Relaxed structures from a DFT study of Co on Ge's site in Ge (Fd-3m)

They can include metastable forms and reference structures, such as a clean host or a free molecule. Learned potentials proposed many of the starting structures, and made any amorphous part.

A periodic cell (CoGe127, charge -1, net moment 2 μB), relaxed in r2SCAN:
128
Lattice="11.353 -11.353 0 11.353 0 11.353 0 -11.353 11.353" pbc="T T T"
Ge 10.719 -9.304 2.023
Ge 2.044 -0.624 2.05
Ge 7.81 -6.389 2.118
Ge 4.964 -3.543 2.122
Ge 12.099 -13.462 3.533
Ge 9.255 -10.628 3.519
Ge 6.393 -7.805 3.542
Ge 3.553 -4.966 3.548
Ge 10.647 -12.066 4.951
Ge 7.816 -9.227 4.955
Ge 13.486 -9.229 4.95
Ge 4.967 -6.392 4.966
Ge 10.649 -6.397 4.956
Ge 2.126 -3.545 4.962
Ge 7.81 -3.549 4.966
Ge 4.966 -0.705 4.963
Ge 12.07 -16.318 6.385
Ge 9.228 -13.476 6.384
Ge 14.905 -13.485 6.382
Ge 6.385 -10.642 6.38
Ge 12.062 -10.642 6.376
Ge 3.544 -7.81 6.387
Ge 9.225 -7.804 6.379
Ge 6.386 -4.969 6.384
Ge 10.643 -14.903 7.803
Ge 7.801 -12.061 7.805
Ge 13.482 -12.062 7.798
Ge 4.96 -9.229 7.81
Ge 10.645 -9.224 7.8
Ge 16.323 -9.222 7.801
Ge 2.122 -6.39 7.805
Ge 7.806 -6.387 7.803
Ge 13.482 -6.38 7.804
Ge 4.968 -3.549 7.807
Ge 10.648 -3.539 7.81
Ge 7.809 -0.701 7.802
Ge 12.084 -19.175 9.238
Ge 9.227 -16.323 9.227
Ge 14.901 -16.328 9.222
Ge 6.377 -13.474 9.229
Ge 12.066 -13.484 9.221
Ge 17.746 -13.479 9.22
Ge 3.518 -10.624 9.25
Ge 9.222 -10.639 9.221
Ge 14.902 -10.644 9.219
Ge 6.381 -7.805 9.22
Ge 12.059 -7.8 9.22
Ge 9.224 -4.961 9.219
Ge 10.64 -17.755 10.64
Ge 7.799 -14.903 10.639
Ge 13.483 -14.907 10.644
Ge 4.943 -12.064 10.649
Ge 10.642 -12.064 10.639
Ge 16.324 -12.061 10.642
Ge 7.8 -9.224 10.643
Ge 13.486 -9.218 10.639
Ge 19.172 -9.22 10.639
Ge 4.96 -6.396 10.646
Ge 10.643 -6.381 10.643
Ge 16.324 -6.377 10.64
Ge 7.815 -3.538 10.643
Ge 13.484 -3.523 10.648
Ge 2.026 -9.298 10.715
Ge 10.715 -0.604 10.716
Ge 14.871 -19.187 12.042
Ge 20.606 -13.451 12.042
Co 12.072 -22.005 12.063
Ge 9.242 -19.177 12.084
Ge 6.388 -16.318 12.071
Ge 12.066 -16.336 12.058
Ge 17.739 -16.317 12.058
Ge 3.529 -13.462 12.101
Ge 9.22 -13.483 12.059
Ge 14.903 -13.482 12.059
Ge 6.371 -10.638 12.058
Ge 12.062 -10.639 12.055
Ge 17.754 -10.646 12.057
Ge 9.22 -7.8 12.059
Ge 14.905 -7.798 12.06
Ge 12.058 -4.95 12.057
Ge 13.484 -17.756 13.484
Ge 10.645 -14.909 13.471
Ge 16.322 -14.902 13.481
Ge 7.796 -12.06 13.474
Ge 13.483 -12.06 13.477
Ge 19.174 -12.065 13.484
Ge 4.944 -9.229 13.486
Ge 10.643 -9.22 13.478
Ge 16.328 -9.225 13.473
Ge 7.804 -6.381 13.483
Ge 13.481 -6.375 13.473
Ge 10.649 -3.523 13.485
Ge 14.884 -22.033 14.886
Ge 12.046 -19.191 14.871
Ge 17.732 -19.16 14.893
Ge 9.226 -16.326 14.897
Ge 14.899 -16.322 14.896
Ge 20.584 -16.311 14.894
Ge 6.386 -13.485 14.901
Ge 12.06 -13.483 14.891
Ge 17.743 -13.479 14.898
Ge 9.22 -10.642 14.893
Ge 14.902 -10.637 14.894
Ge 12.065 -7.797 14.895
Ge 16.32 -17.738 16.319
Ge 13.482 -14.899 16.316
Ge 19.162 -14.899 16.32
Ge 10.646 -12.058 16.313
Ge 16.32 -12.061 16.316
Ge 7.804 -9.219 16.316
Ge 13.475 -9.227 16.318
Ge 10.645 -6.379 16.318
Ge 17.741 -21.998 17.734
Ge 14.896 -19.159 17.734
Ge 20.584 -19.16 17.736
Ge 12.063 -16.316 17.733
Ge 17.741 -16.318 17.74
Ge 9.229 -13.477 17.737
Ge 14.895 -13.474 17.739
Ge 12.057 -10.642 17.746
Ge 19.163 -17.741 19.157
Ge 16.317 -14.895 19.156
Ge 13.479 -12.06 19.17
Ge 10.64 -9.221 19.17
Ge 20.592 -22.017 20.591
Ge 17.742 -19.159 20.578
Ge 14.896 -16.308 20.581
Ge 12.042 -13.45 20.604

A periodic cell (CoGe127, charge -2, net moment 1 μB), relaxed in r2SCAN:
128
Lattice="11.353 -11.353 0 11.353 0 11.353 0 -11.353 11.353" pbc="T T T"
Ge 10.761 -9.346 1.993
Ge 1.996 -0.602 2.006
Ge 7.818 -6.398 2.117
Ge 4.961 -3.542 2.119
Ge 12.108 -13.456 3.514
Ge 9.26 -10.606 3.504
Ge 6.398 -7.806 3.548
Ge 3.554 -4.961 3.552
Ge 10.65 -12.061 4.922
Ge 13.482 -9.228 4.923
Ge 7.817 -9.239 4.955
Ge 4.974 -6.389 4.961
Ge 10.659 -6.395 4.954
Ge 2.119 -3.543 4.957
Ge 7.813 -3.548 4.961
Ge 4.96 -0.697 4.955
Ge 12.069 -16.316 6.382
Ge 9.235 -13.467 6.366
Ge 14.906 -13.485 6.374
Ge 6.388 -10.638 6.382
Ge 12.064 -10.642 6.356
Ge 3.556 -7.8 6.392
Ge 9.225 -7.804 6.372
Ge 6.391 -4.966 6.382
Ge 10.641 -14.898 7.791
Ge 7.802 -12.067 7.795
Ge 13.48 -12.061 7.789
Ge 4.962 -9.237 7.81
Ge 10.648 -9.228 7.79
Ge 16.319 -9.223 7.793
Ge 2.124 -6.384 7.801
Ge 7.812 -6.388 7.801
Ge 13.487 -6.384 7.794
Ge 4.973 -3.543 7.801
Ge 10.657 -3.539 7.812
Ge 7.818 -0.697 7.813
Ge 12.085 -19.163 9.234
Ge 9.232 -16.319 9.223
Ge 14.91 -16.326 9.217
Ge 6.377 -13.472 9.229
Ge 12.066 -13.484 9.215
Ge 17.752 -13.483 9.222
Ge 9.22 -10.64 9.216
Ge 14.903 -10.648 9.216
Ge 6.381 -7.804 9.218
Ge 12.06 -7.801 9.215
Ge 9.224 -4.958 9.22
Ge 3.523 -10.619 9.251
Ge 10.637 -17.755 10.641
Ge 7.801 -14.904 10.637
Ge 13.483 -14.911 10.639
Ge 4.939 -12.069 10.649
Ge 10.641 -12.065 10.635
Ge 16.332 -12.06 10.643
Ge 7.795 -9.23 10.644
Ge 13.482 -9.225 10.635
Ge 19.18 -9.22 10.637
Ge 10.648 -6.377 10.644
Ge 16.319 -6.381 10.638
Ge 13.485 -3.521 10.644
Ge 2.052 -9.272 10.695
Ge 4.968 -6.392 10.652
Ge 7.822 -3.536 10.655
Ge 10.759 -0.589 10.769
Co 12.106 -21.952 12.014
Ge 14.877 -19.178 12.038
Ge 20.612 -13.447 12.033
Ge 9.259 -19.194 12.089
Ge 6.387 -16.322 12.066
Ge 12.06 -16.333 12.06
Ge 17.744 -16.316 12.054
Ge 9.22 -13.483 12.06
Ge 14.904 -13.484 12.056
Ge 3.509 -13.45 12.106
Ge 6.368 -10.648 12.064
Ge 12.058 -10.642 12.06
Ge 17.755 -10.638 12.061
Ge 9.222 -7.803 12.056
Ge 14.899 -7.802 12.06
Ge 12.067 -4.949 12.062
Ge 13.476 -17.762 13.483
Ge 10.644 -14.906 13.478
Ge 16.325 -14.904 13.482
Ge 7.799 -12.065 13.482
Ge 13.483 -12.064 13.48
Ge 19.183 -12.062 13.48
Ge 4.938 -9.233 13.482
Ge 10.64 -9.222 13.486
Ge 16.327 -9.223 13.477
Ge 7.803 -6.383 13.482
Ge 13.483 -6.38 13.482
Ge 10.648 -3.521 13.481
Ge 14.861 -22.048 14.859
Ge 12.018 -19.197 14.858
Ge 17.727 -19.164 14.89
Ge 9.226 -16.33 14.9
Ge 14.893 -16.327 14.893
Ge 20.585 -16.311 14.892
Ge 6.379 -13.486 14.905
Ge 12.058 -13.482 14.903
Ge 17.744 -13.471 14.894
Ge 9.218 -10.645 14.906
Ge 14.901 -10.637 14.901
Ge 12.065 -7.801 14.906
Ge 16.318 -17.741 16.319
Ge 13.483 -14.903 16.324
Ge 19.159 -14.899 16.316
Ge 10.644 -12.061 16.33
Ge 16.318 -12.064 16.325
Ge 7.799 -9.218 16.323
Ge 13.482 -9.225 16.332
Ge 10.639 -6.382 16.324
Ge 17.74 -22.005 17.739
Ge 14.888 -19.171 17.722
Ge 20.58 -19.162 17.748
Ge 12.056 -16.32 17.737
Ge 17.739 -16.319 17.742
Ge 9.222 -13.486 17.748
Ge 14.889 -13.472 17.751
Ge 12.06 -10.641 17.759
Ge 19.156 -17.742 19.165
Ge 16.315 -14.898 19.161
Ge 13.473 -12.066 19.19
Ge 10.637 -9.225 19.184
Ge 20.609 -22.033 20.617
Ge 17.735 -19.168 20.582
Ge 14.888 -16.313 20.583
Ge 12.021 -13.451 20.619

A periodic cell (CoGe127, net moment 1 μB), relaxed in r2SCAN:
128
Lattice="11.353 -11.353 0 11.353 0 11.353 0 -11.353 11.353" pbc="T T T"
Ge 2.045 -0.624 2.034
Ge 10.725 -9.304 2.053
Ge 7.813 -6.388 2.122
Ge 4.961 -3.537 2.121
Ge 12.066 -13.457 3.517
Ge 9.241 -10.634 3.524
Ge 6.39 -7.803 3.541
Ge 3.549 -4.961 3.541
Ge 10.639 -12.065 4.953
Ge 7.811 -9.222 4.958
Ge 13.483 -9.221 4.954
Ge 4.967 -6.385 4.962
Ge 10.644 -6.391 4.957
Ge 2.128 -3.538 4.952
Ge 7.805 -3.545 4.963
Ge 4.958 -0.706 4.953
Ge 12.061 -16.319 6.379
Ge 9.223 -13.483 6.381
Ge 14.903 -13.483 6.377
Ge 6.384 -10.644 6.38
Ge 12.061 -10.643 6.37
Ge 3.547 -7.804 6.387
Ge 9.223 -7.801 6.379
Ge 6.386 -4.967 6.381
Ge 10.645 -14.902 7.8
Ge 7.805 -12.06 7.799
Ge 13.482 -12.061 7.792
Ge 4.965 -9.221 7.808
Ge 10.645 -9.225 7.793
Ge 16.323 -9.227 7.799
Ge 2.129 -6.389 7.81
Ge 7.804 -6.385 7.804
Ge 13.48 -6.384 7.798
Ge 4.968 -3.55 7.802
Ge 10.643 -3.542 7.807
Ge 7.813 -0.709 7.808
Ge 9.228 -16.324 9.221
Ge 14.899 -16.32 9.224
Ge 6.388 -13.481 9.219
Ge 12.064 -13.478 9.213
Ge 17.74 -13.478 9.22
Ge 3.531 -10.632 9.242
Ge 9.228 -10.642 9.215
Ge 14.899 -10.644 9.214
Ge 6.386 -7.806 9.225
Ge 12.061 -7.806 9.214
Ge 9.226 -4.965 9.22
Ge 12.078 -19.182 9.25
Ge 10.645 -17.749 10.643
Ge 7.809 -14.9 10.639
Ge 13.478 -14.898 10.639
Ge 4.962 -12.064 10.637
Ge 10.645 -12.063 10.637
Ge 16.32 -12.058 10.638
Ge 7.809 -9.229 10.64
Ge 13.484 -9.223 10.636
Ge 19.167 -9.227 10.642
Ge 4.965 -6.388 10.638
Ge 10.648 -6.386 10.638
Ge 16.321 -6.388 10.637
Ge 7.811 -3.542 10.636
Ge 13.482 -3.543 10.638
Ge 2.061 -9.306 10.725
Ge 10.727 -0.641 10.724
Co 12.055 -21.988 12.052
Ge 9.246 -19.182 12.073
Ge 14.884 -19.174 12.053
Ge 6.386 -16.318 12.055
Ge 12.065 -16.325 12.056
Ge 17.739 -16.315 12.065
Ge 3.525 -13.459 12.063
Ge 9.226 -13.479 12.06
Ge 14.898 -13.476 12.053
Ge 20.593 -13.462 12.055
Ge 6.379 -10.639 12.056
Ge 12.063 -10.641 12.055
Ge 17.742 -10.643 12.059
Ge 9.228 -7.806 12.053
Ge 14.9 -7.804 12.059
Ge 12.06 -4.961 12.058
Ge 13.483 -17.745 13.48
Ge 10.649 -14.901 13.476
Ge 16.315 -14.897 13.476
Ge 7.804 -12.057 13.476
Ge 13.483 -12.059 13.479
Ge 19.162 -12.063 13.482
Ge 4.963 -9.219 13.481
Ge 10.647 -9.223 13.478
Ge 16.321 -9.224 13.478
Ge 7.809 -6.388 13.473
Ge 13.481 -6.383 13.477
Ge 10.638 -3.543 13.48
Ge 14.877 -22 14.87
Ge 12.053 -19.176 14.877
Ge 17.743 -19.155 14.898
Ge 9.227 -16.319 14.896
Ge 14.9 -16.318 14.896
Ge 20.576 -16.323 14.898
Ge 6.384 -13.476 14.895
Ge 12.063 -13.477 14.897
Ge 17.736 -13.481 14.897
Ge 9.228 -10.643 14.898
Ge 14.9 -10.638 14.899
Ge 12.067 -7.805 14.899
Ge 16.32 -17.739 16.314
Ge 13.482 -14.898 16.317
Ge 19.158 -14.9 16.314
Ge 10.651 -12.057 16.321
Ge 16.318 -12.061 16.318
Ge 7.809 -9.223 16.317
Ge 13.48 -9.226 16.324
Ge 10.644 -6.389 16.318
Ge 17.742 -21.995 17.732
Ge 14.903 -19.157 17.734
Ge 20.581 -19.161 17.742
Ge 12.063 -16.316 17.732
Ge 17.739 -16.32 17.734
Ge 9.229 -13.478 17.737
Ge 14.898 -13.478 17.739
Ge 12.064 -10.641 17.751
Ge 19.16 -17.74 19.154
Ge 16.321 -14.898 19.153
Ge 13.484 -12.062 19.17
Ge 10.645 -9.223 19.173
Ge 20.603 -22.01 20.602
Ge 17.744 -19.161 20.573
Ge 14.902 -16.318 20.571
Ge 12.053 -13.464 20.594

A periodic cell (CoGe53, charge +1), relaxed in HSE06:
54
Lattice="8.5147 -8.5147 0 8.5147 0 8.5147 0 -8.5147 8.5147" pbc="T T T"
Ge 7.803 -6.374 2.088
Ge 2.149 -0.72 2.088
Ge 4.973 -3.549 2.177
Ge 9.22 -10.646 3.532
Ge 6.386 -7.811 3.532
Ge 3.542 -4.981 3.559
Ge 7.822 -9.212 4.948
Ge 4.952 -6.385 4.995
Ge 10.643 -6.396 4.95
Ge 2.142 -3.57 4.995
Ge 7.803 -3.531 4.993
Ge 4.994 -0.718 4.991
Ge 9.208 -13.517 6.42
Ge 6.402 -10.635 6.356
Ge 12.065 -10.638 6.391
Ge 3.517 -7.824 6.423
Ge 9.233 -7.805 6.385
Ge 6.397 -4.974 6.391
Ge 7.815 -12.04 7.79
Ge 4.998 -9.222 7.789
Ge 10.647 -9.222 7.801
Ge 7.817 -6.39 7.8
Ge 13.467 -6.387 7.792
Ge 4.972 -3.551 7.791
Ge 10.652 -3.57 7.792
Ge 1.998 -6.522 7.933
Ge 7.935 -0.588 7.914
Ge 6.372 -13.457 9.168
Ge 12.038 -13.516 9.193
Ge 3.581 -10.665 9.167
Ge 9.232 -10.64 9.23
Ge 14.936 -10.615 9.192
Ge 6.4 -7.805 9.228
Ge 12.064 -7.805 9.228
Ge 9.232 -4.971 9.228
Co 9.221 -16.333 9.386
Ge 10.664 -12.062 10.62
Ge 7.819 -9.219 10.64
Ge 13.49 -9.231 10.621
Ge 4.979 -6.375 10.621
Ge 10.645 -6.392 10.64
Ge 7.806 -3.545 10.62
Ge 12.08 -16.306 12.044
Ge 9.251 -13.476 12.043
Ge 14.904 -13.472 12.049
Ge 12.08 -10.648 12.049
Ge 6.407 -10.632 12.07
Ge 9.233 -7.806 12.072
Ge 13.491 -12.062 13.468
Ge 10.662 -9.229 13.468
Ge 7.808 -6.379 13.467
Ge 14.94 -16.295 14.926
Ge 12.066 -13.489 14.872
Ge 9.262 -10.613 14.926

A periodic cell (CoGe53, charge +1, net moment 2 μB), relaxed in HSE06:
54
Lattice="8.5147 -8.5147 0 8.5147 0 8.5147 0 -8.5147 8.5147" pbc="T T T"
Ge 7.793 -6.395 2.112
Ge 2.134 -0.724 2.112
Ge 4.975 -3.547 2.151
Ge 9.23 -10.643 3.528
Ge 6.389 -7.804 3.53
Ge 3.553 -4.969 3.551
Ge 7.812 -9.223 4.961
Ge 4.966 -6.396 4.985
Ge 10.652 -6.388 4.959
Ge 2.126 -3.557 4.987
Ge 7.819 -3.541 4.987
Ge 4.983 -0.704 4.986
Ge 9.259 -13.504 6.415
Ge 6.396 -10.644 6.363
Ge 12.068 -10.642 6.373
Ge 3.537 -7.774 6.413
Ge 9.233 -7.805 6.368
Ge 6.395 -4.97 6.374
Ge 7.817 -12.057 7.797
Ge 4.982 -9.223 7.793
Ge 10.648 -9.221 7.807
Ge 7.816 -6.391 7.806
Ge 13.477 -6.381 7.797
Ge 4.973 -3.55 7.808
Ge 10.656 -3.56 7.799
Ge 2.114 -6.417 7.913
Ge 7.814 -0.701 7.911
Ge 6.387 -13.473 9.193
Ge 12.077 -13.476 9.189
Ge 14.891 -10.66 9.205
Ge 3.565 -10.65 9.192
Ge 9.227 -10.639 9.212
Ge 6.396 -7.811 9.211
Ge 12.066 -7.799 9.211
Ge 9.237 -4.972 9.211
Co 9.228 -16.325 9.263
Ge 10.66 -12.055 10.635
Ge 13.479 -9.227 10.642
Ge 4.983 -6.379 10.637
Ge 7.81 -3.558 10.642
Ge 7.815 -9.222 10.652
Ge 10.65 -6.386 10.654
Ge 12.067 -16.317 12.034
Ge 9.24 -13.49 12.03
Ge 14.919 -13.493 12.059
Ge 6.401 -10.639 12.065
Ge 12.059 -10.633 12.058
Ge 9.233 -7.805 12.062
Ge 13.492 -12.06 13.468
Ge 10.655 -9.21 13.506
Ge 7.825 -6.386 13.506
Ge 14.93 -16.325 14.926
Ge 12.072 -13.48 14.872
Ge 9.232 -10.619 14.929

A periodic cell (CoGe53, net moment 1 μB), relaxed in HSE06:
54
Lattice="8.5147 -8.5147 0 8.5147 0 8.5147 0 -8.5147 8.5147" pbc="T T T"
Ge 7.793 -6.398 2.104
Ge 4.966 -3.542 2.134
Ge 2.118 -0.709 2.105
Ge 9.218 -10.641 3.525
Ge 6.376 -7.801 3.527
Ge 3.544 -4.962 3.548
Ge 7.806 -9.215 4.94
Ge 10.638 -6.386 4.94
Ge 4.959 -6.387 4.965
Ge 2.12 -3.551 4.967
Ge 7.807 -3.536 4.969
Ge 4.971 -0.703 4.967
Ge 9.258 -13.497 6.42
Ge 6.393 -10.632 6.369
Ge 12.061 -10.64 6.375
Ge 3.53 -7.76 6.416
Ge 9.222 -7.801 6.373
Ge 6.383 -4.961 6.375
Ge 7.819 -12.049 7.783
Ge 4.977 -9.204 7.779
Ge 10.641 -9.22 7.788
Ge 7.803 -6.382 7.787
Ge 13.464 -6.387 7.785
Ge 10.635 -3.558 7.787
Ge 4.962 -3.546 7.794
Ge 2.093 -6.425 7.91
Ge 7.816 -0.681 7.91
Ge 6.385 -13.475 9.177
Ge 12.063 -13.473 9.19
Ge 14.884 -10.653 9.202
Ge 3.549 -10.637 9.176
Ge 9.223 -10.631 9.225
Ge 6.392 -7.8 9.225
Ge 12.053 -7.801 9.224
Ge 9.221 -4.97 9.224
Co 9.217 -16.322 9.27
Ge 10.657 -12.049 10.622
Ge 7.813 -9.211 10.645
Ge 13.47 -9.232 10.628
Ge 4.973 -6.366 10.621
Ge 10.636 -6.387 10.643
Ge 7.79 -3.552 10.628
Ge 12.062 -16.31 12.032
Ge 9.232 -13.482 12.027
Ge 14.907 -13.487 12.071
Ge 6.389 -10.635 12.061
Ge 12.051 -10.63 12.071
Ge 9.224 -7.798 12.086
Ge 13.482 -12.056 13.468
Ge 10.647 -9.208 13.507
Ge 7.812 -6.378 13.508
Ge 14.916 -16.328 14.929
Ge 12.055 -13.483 14.877
Ge 9.214 -10.616 14.932

A periodic cell (CoGe53, charge -1, net moment 2 μB), relaxed in HSE06:
54
Lattice="8.5147 -8.5147 0 8.5147 0 8.5147 0 -8.5147 8.5147" pbc="T T T"
Ge 4.966 -3.549 2.115
Ge 7.859 -6.442 2.153
Ge 2.079 -0.647 2.153
Ge 9.231 -10.638 3.546
Ge 6.385 -7.798 3.55
Ge 3.548 -4.965 3.546
Ge 7.8 -9.23 4.966
Ge 4.956 -6.397 4.964
Ge 10.655 -6.375 4.971
Ge 2.116 -3.558 4.965
Ge 7.815 -3.539 4.964
Ge 4.976 -0.701 4.963
Ge 9.263 -13.506 6.397
Ge 12.072 -10.654 6.377
Ge 6.383 -10.648 6.392
Ge 3.526 -7.766 6.394
Ge 9.226 -7.803 6.385
Ge 6.375 -4.957 6.377
Ge 7.821 -12.077 7.786
Ge 4.954 -9.21 7.784
Ge 10.649 -9.23 7.792
Ge 7.8 -6.379 7.793
Ge 13.497 -6.398 7.786
Ge 4.965 -3.549 7.821
Ge 10.63 -3.529 7.788
Ge 2.049 -6.474 7.87
Ge 7.881 -0.624 7.863
Ge 6.426 -13.52 9.213
Ge 12.038 -13.508 9.16
Ge 3.511 -10.602 9.214
Ge 9.226 -10.648 9.223
Ge 14.925 -10.616 9.157
Ge 6.381 -7.803 9.222
Ge 12.069 -7.805 9.221
Ge 9.224 -4.959 9.223
Co 9.219 -16.325 9.278
Ge 10.655 -12.081 10.619
Ge 7.808 -9.22 10.635
Ge 13.502 -9.231 10.619
Ge 4.951 -6.374 10.621
Ge 10.641 -6.388 10.634
Ge 7.798 -3.523 10.617
Ge 14.906 -13.479 12.043
Ge 12.063 -10.639 12.043
Ge 12.066 -16.32 12.066
Ge 9.225 -13.483 12.062
Ge 6.385 -10.646 12.057
Ge 9.225 -7.804 12.074
Ge 13.484 -12.059 13.462
Ge 10.651 -9.23 13.485
Ge 7.8 -6.378 13.485
Ge 14.92 -16.355 14.904
Ge 12.072 -13.47 14.909
Ge 9.188 -10.62 14.908

A periodic cell (CoGe53, charge -2, net moment 3 μB), relaxed in HSE06:
54
Lattice="8.5147 -8.5147 0 8.5147 0 8.5147 0 -8.5147 8.5147" pbc="T T T"
Ge 7.977 -6.553 2.076
Ge 4.973 -3.541 2.097
Ge 1.968 -0.528 2.075
Ge 9.259 -10.595 3.536
Ge 6.427 -7.77 3.539
Ge 3.566 -4.948 3.558
Ge 7.802 -9.225 4.971
Ge 4.983 -6.39 4.957
Ge 10.664 -6.364 4.976
Ge 2.123 -3.532 4.955
Ge 7.824 -3.546 4.96
Ge 4.968 -0.693 4.959
Ge 9.293 -13.477 6.411
Ge 12.081 -10.651 6.393
Ge 6.395 -10.637 6.415
Ge 9.233 -7.797 6.398
Ge 3.557 -7.74 6.407
Ge 6.378 -4.947 6.394
Ge 7.825 -12.076 7.807
Ge 4.957 -9.205 7.805
Ge 10.657 -9.224 7.811
Ge 7.806 -6.372 7.81
Ge 13.51 -6.39 7.805
Ge 4.975 -3.539 7.843
Ge 10.637 -3.516 7.807
Ge 2.121 -6.406 7.878
Ge 7.853 -0.647 7.912
Co 9.25 -16.291 9.105
Ge 12.071 -13.476 9.204
Ge 9.237 -10.646 9.246
Ge 14.914 -10.627 9.198
Ge 6.384 -7.792 9.245
Ge 12.078 -7.8 9.244
Ge 9.228 -4.95 9.245
Ge 6.463 -13.544 9.252
Ge 3.486 -10.564 9.251
Ge 10.659 -12.077 10.657
Ge 7.815 -9.214 10.654
Ge 13.511 -9.224 10.653
Ge 4.955 -6.37 10.659
Ge 10.648 -6.381 10.657
Ge 7.806 -3.516 10.652
Ge 12.035 -16.338 12.058
Ge 9.206 -13.513 12.054
Ge 14.921 -13.48 12.079
Ge 6.383 -10.648 12.069
Ge 12.062 -10.625 12.079
Ge 9.231 -7.798 12.102
Ge 13.49 -12.054 13.489
Ge 10.65 -9.219 13.529
Ge 7.811 -6.378 13.529
Ge 14.914 -16.375 14.929
Ge 12.073 -13.469 14.934
Ge 9.167 -10.623 14.935

A periodic cell (CoGe53, charge -1), relaxed in HSE06 with forces of up to 0.14 eV/Å left:
54
Lattice="8.5147 -8.5147 0 8.5147 0 8.5147 0 -8.5147 8.5147" pbc="T T T"
Ge 7.968 -6.565 1.923
Ge 1.954 -0.537 1.92
Ge 4.969 -3.545 2.111
Ge 9.257 -10.593 3.475
Ge 6.431 -7.77 3.478
Ge 3.554 -4.959 3.548
Ge 7.804 -9.223 4.911
Ge 4.982 -6.393 4.943
Ge 10.646 -6.386 4.92
Ge 2.117 -3.537 4.945
Ge 7.819 -3.553 4.954
Ge 4.956 -0.698 4.95
Ge 9.286 -13.498 6.447
Ge 6.405 -10.627 6.37
Ge 12.055 -10.639 6.372
Ge 9.223 -7.806 6.356
Ge 3.543 -7.742 6.44
Ge 6.393 -4.972 6.373
Ge 7.82 -12.054 7.786
Ge 4.978 -9.213 7.784
Ge 10.637 -9.217 7.793
Ge 7.812 -6.393 7.793
Ge 13.471 -6.393 7.787
Ge 4.962 -3.553 7.771
Ge 10.634 -3.555 7.79
Ge 2.164 -6.372 8.022
Ge 7.773 -0.722 8.066
Co 9.225 -16.314 8.982
Ge 6.423 -13.517 9.188
Ge 12.131 -13.413 9.249
Ge 3.513 -10.604 9.189
Ge 9.23 -10.639 9.238
Ge 6.389 -7.799 9.237
Ge 12.061 -7.811 9.238
Ge 9.219 -4.97 9.239
Ge 14.821 -10.723 9.252
Ge 10.656 -12.05 10.661
Ge 7.815 -9.213 10.655
Ge 13.471 -9.237 10.664
Ge 4.978 -6.373 10.661
Ge 10.634 -6.396 10.655
Ge 7.793 -3.559 10.664
Ge 12.014 -16.347 11.991
Ge 9.2 -13.534 11.99
Ge 14.922 -13.503 12.111
Ge 6.383 -10.647 12.067
Ge 12.042 -10.622 12.111
Ge 9.225 -7.804 12.116
Ge 13.484 -12.061 13.486
Ge 10.637 -9.209 13.559
Ge 7.818 -6.395 13.56
Ge 12.049 -13.492 14.885
Ge 14.919 -16.371 14.966
Ge 9.176 -10.614 14.973

A periodic cell (CoGe53, charge -1), relaxed in HSE06:
54
Lattice="8.5147 -8.5147 0 8.5147 0 8.5147 0 -8.5147 8.5147" pbc="T T T"
Ge 7.907 -6.506 1.967
Ge 2.01 -0.606 1.968
Ge 4.97 -3.545 2.113
Ge 9.256 -10.607 3.488
Ge 6.421 -7.769 3.489
Ge 3.553 -4.96 3.548
Ge 7.806 -9.223 4.913
Ge 4.982 -6.394 4.944
Ge 10.642 -6.388 4.921
Ge 2.118 -3.537 4.947
Ge 7.818 -3.554 4.955
Ge 4.956 -0.697 4.953
Ge 9.292 -13.489 6.434
Ge 6.405 -10.624 6.375
Ge 12.059 -10.642 6.374
Ge 9.222 -7.807 6.359
Ge 3.549 -7.733 6.43
Ge 6.388 -4.968 6.375
Ge 7.822 -12.056 7.786
Ge 4.975 -9.209 7.785
Ge 10.639 -9.219 7.792
Ge 7.811 -6.39 7.792
Ge 13.471 -6.396 7.789
Ge 4.963 -3.551 7.783
Ge 10.632 -3.556 7.79
Ge 2.175 -6.352 7.957
Ge 7.764 -0.738 7.998
Co 9.231 -16.313 9.009
Ge 6.405 -13.499 9.194
Ge 12.117 -13.426 9.242
Ge 14.837 -10.707 9.247
Ge 3.53 -10.623 9.194
Ge 9.231 -10.639 9.237
Ge 6.39 -7.798 9.237
Ge 12.06 -7.812 9.238
Ge 9.217 -4.969 9.239
Ge 10.657 -12.052 10.659
Ge 7.817 -9.212 10.655
Ge 13.473 -9.237 10.662
Ge 4.975 -6.374 10.658
Ge 10.633 -6.397 10.655
Ge 7.791 -3.558 10.663
Ge 12.022 -16.348 12
Ge 9.199 -13.523 11.999
Ge 14.916 -13.501 12.107
Ge 6.384 -10.644 12.067
Ge 12.045 -10.626 12.107
Ge 9.225 -7.804 12.118
Ge 13.484 -12.061 13.492
Ge 10.643 -9.211 13.555
Ge 7.815 -6.39 13.555
Ge 12.047 -13.496 14.888
Ge 14.914 -16.374 14.955
Ge 9.174 -10.622 14.959
